Calculated properties

## SnWO5 (No. 38)
PBE results
ρ: 6.304 g/cm³
average distance from each atom to its closest neighbor: 1.910 Å
unit cell dimension a: 3.832 Å
lattice constant b: 3.813 Å
length of lattice vector c: 13.80 Å
mean distance d_avg of the 5 nearest atoms from the Sn site: 2.045 Å

## In3AlN4 (No. 6), +2% uniaxial deformation along [100], cell otherwise fixed
LDA results
remark: doubtful: the gap is so narrow that the bands may be inverted
CBM effective mass: 0.06 m₀

## RuCuAl (No. 216)
PET-MAD-S 1.6 (machine-learned potential) results
modulus of rigidity (Hill average): 6.38 GPa
VRH-averaged elastic modulus E: 18.88 GPa
elastic stiffness c11: 160.1 GPa
elastic stiffness c12: 149.7 GPa
elastic stiffness c44: 7.29 GPa
ν (Hill average): 0.479

## V2STe2 (P3m1)
PBE results
maximum atom-resolved spin moment: 1.041 Bohr magnetons

## Ga5As3Sb2 (No. 8), (001)-plane biaxial strain: -2.4%
PBEsol results
strain energy: 11.14 meV per atom
direction-averaged in-plane stress σ_ip (positive for tension): -2.967 GPa

## SnPbGe2 (P-4m2)
PET-OMat-S (machine-learned potential) results
lowest optical phonon frequency at Γ (imaginary shown as negative): 35.57 cm^-1

## Ti4CN3 (No. 166), (0001)-plane biaxial strain: +1.5%
PET-OMAD-S (machine-learned potential) results
strain energy: 6.573 meV per atom
direction-averaged in-plane stress σ_ip (positive for tension): 7.260 GPa

## Mn2NF (No. 166)
HSEsol results
remark: not the ground state
maximum atom-resolved spin moment: 3.609 Bohr magnetons

## Co2TiAl4 (Cm), -2.25% uniaxial strain along [001], other dimensions held
LDA results
DOS within ~0.2 eV of E_F: 0.608 states/eV per atom
strain energy: 5.123 meV per atom
applied uniaxial stress (σ > 0 for tension): -5.999 GPa

## Pb2ZrSnO6 (No. 99)
r²SCAN results
unit cell dimension a: 4.133 Å
length of lattice vector c: 8.314 Å
ρ: 8.422 g/cm³
average distance from each atom to its closest neighbor: 2.148 Å

## Pd3P2S8 (P-3m1), -3% uniaxial strain along [1-100]
GLLB-SC results
computed minimum direct band gap: 2.593 eV

## Au3CuSn4 (No. 10)
r²SCAN results
unit cell dimension a: 5.455 Å
lattice constant b: 4.323 Å
length of lattice vector c: 7.441 Å
ρ: 10.69 g/cm³
average distance from each atom to its closest neighbor: 2.743 Å
lattice angle β of the conventional cell: 90.33 degrees

## Zn3PSb (No. 25), (001)-plane biaxial strain: +1.2%
LDA results
mean atomic volume: 20 A^3/atom

## HfTa3C4 (No. 12)
PBE results
mean atomic volume: 12 A^3/atom

## TaNb2N3 (No. 8), (001)-plane biaxial strain: -1.5%
PET-OMAD-S (machine-learned potential) results
mean atomic volume: 10 A^3/atom

## Nb2S5 (I4/mmm)
PBEsol results
ρ: 2.440 g/cm³
average distance from each atom to its closest neighbor: 2.313 Å
unit cell dimension a: 6.428 Å
length of lattice vector c: 11.40 Å
mean distance d_avg of the 2 nearest atoms from the S site: 2.330 Å

## Sb2SeTe2, sheet
PET-OMat-S (machine-learned potential) results
lowest optical phonon frequency at Γ (imaginary shown as negative): 47.01 cm^-1

## Y2ScInN4 (R3m), -3.6% biaxial strain in the (0001) plane
LDA results
directionally averaged hole effective mass (harmonic mean): 0.421 m₀

## aluminum orthoniobate (No. 60)
r²SCAN results
mean atomic volume: 10 A^3/atom

## α-beryllium dichloride
PET-OMAD-S+D3(BJ) (machine-learned potential) results
modulus of rigidity (Hill average): 6.87 GPa
VRH-averaged elastic modulus E: 17.52 GPa
ν (Hill average): 0.275

## BiSbSe2 (P3m1)
PBE+D3(BJ) results
mean atomic volume: 28 A^3/atom

## AlB2-type NbB2 (P6/mmm)
r2SCAN+rVV10 results
elastic stiffness c13: 196.9 GPa
elastic stiffness c33: 444.0 GPa
elastic stiffness c44: 214.9 GPa
ν (Hill average): 0.222
polycrystalline longitudinal elastic wave velocity v_l: 9.162 km/s
transverse elastic wave velocity in the polycrystal: 5.475 km/s

## Li2H2SeO5 (No. 4)
PW91 results
computed minimum direct band gap: 4.290 eV

## Zn3SSe2 (No. 156)
GLLB-SC results
computed minimum direct band gap: 2.539 eV

## CdZnGeO4 (Imma), on the lattice of CdZnSiO4
LDA results
remark: doubtful
directionally averaged hole effective mass (harmonic mean): 1.400 m₀

## CdZnSi2O6 (C2/c)
SevenNet-0 (machine-learned potential) results
lowest optical phonon frequency at Γ (imaginary shown as negative): 61.37 cm^-1

## B2 NiMn (No. 221), (001)-plane biaxial strain: +1%
LDA results
mean atomic volume: 11 A^3/atom
measured: unstrained NiMn (Pm-3m): volume = 13.23 Å³/atom (diffraction)

## GaAlSbBi (P3m1), +1.5% biaxial strain in the (0001) plane
PBE results
unit cell dimension a: 4.527 Å
length of lattice vector c: 7.311 Å
ρ: 5.469 g/cm³
average distance from each atom to its closest neighbor: 2.741 Å
shortest center-to-vertex distance in the Bi coordination polyhedron: 2.778 Å
largest Bi–ligand distance in the first coordination shell: 2.793 Å

## MgMn2Se3 (No. 63), (001)-plane biaxial strain: +1.5%
PBE results
unit cell dimension a: 3.878 Å
lattice constant b: 20.18 Å
length of lattice vector c: 6.228 Å
ρ: 5.058 g/cm³
average distance from each atom to its closest neighbor: 2.714 Å
shortest center-to-vertex distance in the Se coordination polyhedron: 2.701 Å

## lanthanum orthoniobate (No. 115)
PBEsol results
computed minimum direct band gap: 2.061 eV
measured: LaNbO4 (C2/c): optical gap = 4.35 eV (from a fit that allows for excitons, at an unstated temperature, by diffuse reflectance, on a powder)

## GeSi9 (No. 160), uniaxially strained by -2% along [1-100]
Tersoff (force field) results
mean atomic volume: 20 A^3/atom

## ZnTe (F-43m), +1.5% biaxial strain in the (001) plane
PBE results
remark: doubtful
average high-frequency dielectric constant: 9.352
measured: unstrained ZnTe (F-43m): electronic permittivity = 7.28 (300 K)